Computed values

monoclinic Mo2 Te8 V1 W1 (Pm, monoclinic) by PBE+D3(BJ) → a-axis lattice constant 6.313 Å, length of lattice vector b 3.461 Å, cell parameter along the c axis 13.04 Å, theoretical density 8.457 g/cm^3, mean NN distance 2.709 Å, angle between the a and c axes of the conventional cell 94.09 deg
monoclinic Hf1 O8 Ti3 (P2, monoclinic), +2% strain applied along the [001] axis by GGA-PBEsol → a-axis lattice constant 4.596 Å, length of lattice vector b 5.533 Å, cell parameter along the c axis 5.060 Å, theoretical density 5.810 g/cm^3, mean NN distance 1.897 Å, shortest bond length from O to its first coordination sphere 1.864 Å
tetragonal La2 Ni1 O6 Ti1 (P4/mmm, tetragonal) by GGA-PBEsol → a-axis lattice constant 3.871 Å, cell parameter along the c axis 7.688 Å, theoretical density 6.923 g/cm^3, mean NN distance 2.063 Å
monoclinic HfO2 by GGA-PBEsol → a-axis lattice constant 5.086 Å, length of lattice vector b 5.167 Å, cell parameter along the c axis 5.254 Å, theoretical density 10.27 g/cm^3, mean NN distance 2.069 Å, angle between the a and c axes of the conventional cell 99.63 deg; vs expt.: a = 5.116, b = 5.172, c = 5.295 Å (on the paper's own axes), density = 10.108 g/cm³ (monoclinic, baddeleyite type, 298 K, X-ray density)